According to HSEsol, tetragonal Cs₂CuAuCl₂Br₄ (space group I4/mmm) has a computed min. direct gap of 1.402 eV and a hole effective mass m_h* harmonically averaged over directions of 0.448 m0.
At the HSE06 hybrid DFT level, tetragonal ordered Sr₀.₈Ca₀.₂S (space group I4/mmm) shows a computed min. direct gap of 3.493 eV.
According to HSE06 hybrid DFT, the (112̄0) surface of trigonal ordered Mg₀.₅Cd₀.₂₅Hg₀.₂₅Se (space group P3m1) (4.3-Å-thick slab) has a computed min. direct gap of 3.101 eV.
According to optB86b-vdW, the (100) surface of monoclinic ScBiS₃ (space group P2₁/m) (18.3-Å-thick slab) has a computed min. direct gap of 0.972 eV.
According to HSE06 hybrid DFT, a sheet of La2GeI2 (space group R-3m) (3 layers) has a computed min. direct gap of 0.787 eV.
According to TM, the (11-20) surface of InGa3N2As2 (space group P3m1) (9.1 Å film) (remark: doubtful: the gap is so narrow that the bands may be crossed or inverted) has a computed min. direct gap of 0.229 eV.
At the HSE12 level, the (101̄0) surface of trigonal MgCd₃Zn₂S₆ (space group P31m) (6.0-Å-thick slab) shows a computed min. direct gap of 3.810 eV.
According to DFT (PBEsol), the (100) surface of monoclinic Sn₂Te₅ (space group C2/m) (17.5-Å-thick slab) has a computed min. direct gap of 0.419 eV.
In the lab, Ga3AlN4 (alloy, P63mc) shows a band gap of 3.95 eV (film, 106 nm, 300 K, spectroscopic ellipsometry). At the r2SCAN meta-GGA level, Ga3AlN4 (space group Cm) shows a computed min. direct gap of 2.868 eV.
At the HSE12s level, the (110) surface of tetragonal ordered Hf₀.₅Zr₀.₅O₂ (space group I4₁/amd) (5.3-Å-thick slab) shows a computed min. direct gap of 3.771 eV.
In the lab, bulk BaMoO4 (scheelite, I41/a) shows an optical gap of 4.47 eV (powder, ball-milled 30 min at 850 rpm, crystallite size 27 nm, UV-Vis absorption). According to HSE06 hybrid DFT, the (100) surface of monoclinic barium molybdate(VI) (space group P2₁/m) (13.8-Å-thick slab) has a computed min. direct gap of 5.771 eV.
According to DFT-LDA, a 2D sheet of orthorhombic titanium(II) chloride (space group Fmm2) (number of layers: 1) has a computed min. direct gap of 1.287 eV.
According to r2SCAN meta-GGA, the (100) surface of tetragonal Cu₃InSe₄ (space group I4̄2m) (5.6-Å-thick slab) has a computed min. direct gap of 0.781 eV.
At the DFT (PBEsol) level, the (100) surface of tetragonal FrK₂NbO₄ (space group I4̄2m) (16.2-Å-thick slab) (remark: doubtful: the cell isn't fully relaxed) shows a computed min. direct gap of 3.083 eV.
At the HSE06 hybrid DFT level, monoclinic CaBiS₂Br (space group C2/m) shows a computed min. direct gap of 2.876 eV.
According to HSE06 hybrid DFT, lutetium cobalt oxide perovskite has a computed min. direct gap of 3.225 eV.
At the DFT (PBEsol) level, the (010) surface of monoclinic InGa₃N₃As (space group Cm) (3.5-Å-thick slab) shows a computed min. direct gap of 2.067 eV.
According to r²SCAN+rVV10, monoclinic ordered Sn₀.₅Ge₀.₅S₀.₅Se₀.₅ (space group P2₁/m) has a computed min. direct gap of 1.149 eV.
Experiment gives bulk BaCrO4 (Pnma) a band gap of 2.63 eV (powder, UV-visible diffuse reflectance). According to rMS-RPBEl, the (100) surface of BaCrO4 (space group Pnma) (13.5 Å film) has a computed min. direct gap of 2.826 eV.
According to optB86b-vdW, the (110) surface of triclinic potassium tribromide (space group P1̄) (10.9-Å-thick slab) has a computed min. direct gap of 1.936 eV.
At the HSE06 hybrid DFT level, the (010) surface of Ga2SSe2 (space group Cm) (11.3 Å film) shows a computed min. direct gap of 2.794 eV.
Experiment gives bulk La2CrO6 (C2/c) a band gap of 2.39 eV (powder, diffuse reflectance absorption edge). At the BEEF-vdW level, the (001) surface of La2CrO6 (space group C2/c) (12.0 Å film) shows a computed min. direct gap of 1.989 eV.
At the HSE06 hybrid DFT level, the (001) surface of orthorhombic caesium permanganate (space group Pnma) (11.9-Å-thick slab) shows a computed min. direct gap of 3.642 eV.
According to TM, monoclinic MgPb₂SnSe₄ (space group C2/m) has a computed min. direct gap of 0.625 eV.
According to r2SCAN meta-GGA, the (110) surface of orthorhombic TlPS₃ (space group Immm) (20.5-Å-thick slab) has a computed min. direct gap of 2.097 eV.
At the r2SCAN meta-GGA level, the (010) surface of monoclinic ordered Cd₀.₇₅Zn₀.₂₅S₀.₇₅Se₀.₂₅ (space group Cm) (6.1-Å-thick slab) shows a computed min. direct gap of 2.468 eV.
According to r2SCAN meta-GGA, tetragonal CsNaTe (space group P4/nmm) has a computed min. direct gap of 2.675 eV.
According to BEEF-vdW, a sheet of InGa5Te4S2 (space group Cm) (2 layers) has a computed min. direct gap of 1.349 eV.
At the HSE06 hybrid DFT level, the (001) surface of orthorhombic LiLaGe₂ (space group Pnma) (5.4-Å-thick slab) shows a computed min. direct gap of 0.379 eV.
According to HSE12s, the (110) surface of Sr2AuBi (space group Fm-3m) (5.6 Å film) has a computed min. direct gap of 0.881 eV.
At the HSE06+D3 level, a 2D sheet of rhombohedral MgS₂C₂O₆F₆ (space group R3̄) (number of layers: 1) shows a computed min. direct gap of 8.925 eV.
According to mBEEF, Li4ZnN2 (space group R-3m) has a computed min. direct gap of 2.474 eV.